Compound	Symmetry	System	Functional	Remark	Result	measured
Ba2HfTiO6	Fm-3m	-	DFT-PBE	doubtful: it includes the strain energy of another functional's geometry	energy per atom referenced to the Pmm2 atomic arrangement -0.636 meV atom⁻¹	-
FeB-type TiSi	Pnma	+1.6% biaxial strain in the (010) plane	DFT-PBEsol	-	average DOS within approximately ±0.2 eV of the Fermi level 0.340 states/eV per atom; energy relative to the unstrained structure 6.375 meV atom⁻¹; mean biaxial stress (tension positive) 4.332 GPa	-
HfTi3Si4	Pm	ε_biax = -1% in the (001) plane	SevenNet-0 (machine-learned potential)	-	energy relative to the unstrained structure 2.000 meV atom⁻¹; mean biaxial stress (tension positive) -2.057 GPa	-
Cs2MnNiI6	P-3m1	[1-100] axis strained by -3.6%, remaining dimensions unchanged	DFT-PBE	-	mean NN distance 3.039 Å; shortest Mn–X distance (X in the first shell) 2.860 Å; largest Mn–ligand distance in the first coordination shell 2.880 Å	-
SnGeN2	I-42d	at a pressure of 8 GPa	DFT-PBE	-	mean atomic volume 13.9 Å^3/atom	-
InGaO3	R32	strained +4.5% in shear between [0001] and [1-100]	DFT-PBE	-	energy relative to the unstrained structure 4.320 meV atom⁻¹; shear stress 2.659 GPa	-
ilmenite lithium metaniobate	-	at a pressure of 8 GPa	DFT-PBEsol	-	mean atomic volume 10.2 Å^3/atom	LiNbO3 (R-3) at ambient pressure: volume 11.26 Å³/atom (diffraction)
SmCuGa3	I-4m2	-	DFT-PBE	-	net spin moment 1.16 μB per atom	-
β-gallium sesquioxide	-	uniaxial [010] strain of +2%	DFT-PBE	-	calculated minimum vertical band gap 1.897 eV	unstrained Ga2O3 (β, monoclinic, C2/m): smallest direct gap 4.76 eV
GaAlPSb	P3m1	-	DFT-PBEsol	without LO-TO splitting	top zone-centre optical mode 416 cm^-1	-
In10SbP3As6	P1	-	revTPSS	doubtful: the gap is so narrow that the bands may be crossed or inverted	calculated minimum vertical band gap 0.038 eV	-
W2S3Se	Pmm2	-	HSE06@PBE	-	calculated E_gap 1.31 eV	-
Li5SbO5	C2/m	uniaxial [001] strain of +1.5%	DFT-PBE	-	average electron effective mass 0.52 m₀	-
WMo3	R-3m	-	DFT-PBEsol	-	product of resistivity and electron mean free path in the ab plane 6.576 10⁻¹⁶ Ω m²; c-axis resistivity–mean free path product 6.513 10⁻¹⁶ Ω m²	-
scandium orthotantalate	P-4m2	at a pressure of 4 GPa	DFT (LDA)	-	cell parameter a 3.446 Å; c lattice constant 5.033 Å; ρ_calc 8.052 g/cm^3; mean NN distance 2.005 Å; shortest Sc–X distance (X in the first shell) 2.037 Å; largest Sc–ligand distance in the first coordination shell 2.037 Å	-
CdHgMg2Se4	Pmm2	-	DFT-PBE	doubtful	hole effective mass mh* harmonically averaged over directions 0.281 m₀	-
titanium(IV) oxide	P3221	lattice fixed to that of SnO2	DFT-PBE	-	εs 8.5	unstrained TiO2 (phase not stated): static permittivity 100 (same at 1 MHz)
Y2GaAlN4	Pmm2	-	DFT-PBE	-	hole effective mass mh* harmonically averaged over directions 0.483 m₀	-
L12 Fe3Pt	-	-	DFT-PBE	-	net spin moment 2.16 μB per atom	saturation moment per atom 2.15 μB
SiGe	P63mc	strained +1.5% in shear between [11-20] and [1-100]	PBE0@PBE	-	calculated E_gap 1.31 eV	Si0.5Ge0.5 (alloy, amorphous): optical gap 1.43 eV (film, hydrogenated a-Si,Ge:H, about 50 at.% Ge, magnetron sputtered, Tauc plot)
FeCoNiPt	P4/mmm	lattice fixed to that of FePdNiPt	DFT-PBEsol	-	mean NN distance 2.585 Å; mean bond length between the Co site and its 12 nearest neighbours 2.644 Å	-
KBC7	Amm2	-	PET-OMAD-S (machine-learned potential)	-	Hill shear modulus 66.03 GPa; VRH Young's modulus 162.2 GPa; Hill-averaged Poisson ratio 0.228; polycrystalline longitudinal sound velocity 9.916 km s⁻¹; vt (polycrystal) 5.884 km s⁻¹; θD from the mean sound velocity 825.8 K	-
HfTi4N5	R-3m	uniaxial [11-20] strain of +1.5%	r²SCAN+D3(BJ)	-	average DOS within approximately ±0.2 eV of the Fermi level 0.406 states/eV per atom	-
KLaSi4	Pmmm	-	DFT-PBE	-	largest La–ligand distance in the first coordination shell 3.375 Å	-